DFT results

Within PBEsol, RhNi2Co3 (P4/mmm) is found to have a lowest optical phonon at the zone centre (negative if imaginary) of 107.5 cm⁻¹. TlAsF6 (thallium hexafluoroarsenate) (R-3) ((11-20)-plane biaxial strain: -1.5%) was studied in PBEsol, where its energy relative to the unstrained cell equals 0.761 meV/atom and its mean in-plane stress, positive in tension equals -0.551 GPa. Within HSE06, RbIrTe2 (P63/mmc) is found to have a computed band gap of 1.46 eV. Within PET-OMat-S (machine-learned potential), Au2NiGa (P4/mmm) is found to have a formation energy of -0.11 eV/atom. In2Ga2SbN5 (R3m) was studied in PET-OMat-S (machine-learned potential) (remark: without LO-TO splitting), where its highest zone-center phonon equals 611 cm-1. Within HSE06, Cs2CaCd2S4 (C2/m) (-1.2% [100] uniaxial strain) is found to have a computed band gap of 2.99 eV. Within LDA, ordered LiInS1.5Se0.5 (C2) is found to have a formation energy of -0.98 eV/atom. Within HSE06, Sr2RhAg (P4/mmm) (remark: without LO-TO splitting) is found to have a highest zone-center phonon of 143 cm-1. ZnTi5 (P-6m2) was studied in PBEsol, where its lowest optical phonon at the zone centre (negative if imaginary) equals 42.56 cm⁻¹, its resistivity from phonons at 300 K (in the basal plane) equals 51.77 μΩ cm, its resistivity from phonons at 300 K (along c) equals 121.9 μΩ cm, its electron-phonon coupling constant λ equals 0.538 and its electrons' mean free path at 300 K equals 2.354 nm. Hf2TiGeC4 (P3m1) (same cell size and shape as Hf2TiSiC4) was studied in DD-RSH-CAM, where its computed smallest direct gap equals 1.798 eV. Within HSE06, ordered Ge0.5Sn0.5S0.75Se0.25 (R3m) is found to have a volume of 23.9 Å³/atom. Within PBEsol, Fr2RhF5 (P4/mmm) ((001)-plane biaxial strain: -3%) is found to have a volume of 21.5 Å³/atom. Ca3Pb6BiSb2 (C2/m) was studied in PBEsol, where its density equals 8.814 g/cm³, its mean distance to the nearest neighbour equals 3.314 Å, its lattice constant a equals 12.22 Å, its lattice constant b equals 6.649 Å, its lattice constant c equals 8.450 Å and its β of the conventional cell equals 94.54 °. V4GaSiN2 (P-6m2) was studied in PET-OMat-S (machine-learned potential), where its volume equals 11.6 Å³/atom. Within PBEsol, VPd2Zn (Fmmm) is found to have a transverse speed of sound in a polycrystal of 2.664 km/s and an elastic Debye temperature of 369.9 K. Within r2SCAN, Ni3Ag (Pm-3m) is found to have a computed band gap of 0.00 eV. cadmium silicon phosphide chalcopyrite (at 1 GPa) was studied in r2SCAN, where its volume equals 21.0 Å³/atom. Within HSE06, ordered AuInTe0.5Se1.5 (P1) is found to have a computed band gap of 1.73 eV. In2Al4Sb3As3 (P3m1) was studied in HSEsol, where its volume equals 27.1 Å³/atom. Within r2SCAN+D3(BJ), ordered YHf0.5Ti0.5NO2 (C2) is found to have a hole mass (harmonic mean over directions) of 1.171 m_e and a highest zone-centre vibration of the computed cell of 883.0 cm⁻¹. Within PET-OMat-S (machine-learned potential), AgSiAs (R3m) is found to have a formation energy of 0.06 eV/atom. Within MACE-MPA-0 (machine-learned potential), HfPtZn2 (Fm-3m) is found to have a bulk modulus of 140 GPa. Sn3C (R-3m) was studied in PBEsol, where its density of states within about 0.2 eV of the Fermi level equals 0.392 states/eV per atom. Within r2SCAN, ordered Ta0.5Nb0.5Ru (Imma) is found to have a mean distance from Nb to its 14 nearest neighbours of 2.926 Å. Within PBEsol, Mg2RhIn3 (R-3m) is found to have an elastic Debye temperature of 242.3 K. Ti4MoAl (P4/mmm) was studied in rev-vdW-DF2, where its density of states within about 0.2 eV of the Fermi level equals 1.283 states/eV per atom. BaAg3Sn (Fmm2) was studied in r2SCAN, where its density of states within about 0.4 eV of the Fermi level equals 0.403 states/eV per atom. rutile tin dioxide (P42/mnm) was studied in rev-vdW-DF2 (remark: without LO-TO splitting), where its highest zone-center phonon equals 737 cm-1. In the lab, it shows a highest zone-centre phonon of 781 cm⁻¹ (Raman). Within WC, Ga4As3N (P-43m) is found to have a density of states within about 0.4 eV of the Fermi level of 0.172 states/eV per atom. ordered InTe0.5Se0.5 (P1) was studied in HSE06+D3(BJ) (remark: doubtful: it relaxed to a cell whose proportions differ from the given one's by over 8%), where its computed band gap equals 1.25 eV. Within HSE06, WPtAg (P4/nmm) ((001)-plane biaxial strain: +2.4%) is found to have a density of states within about 0.2 eV of the Fermi level of 0.339 states/eV per atom, an energy relative to the unstrained cell of 18.96 meV/atom and a mean in-plane stress, positive in tension of 7.926 GPa. FePtP (P4/nmm) was studied in rev-vdW-DF2, where its volume equals 12.8 Å³/atom.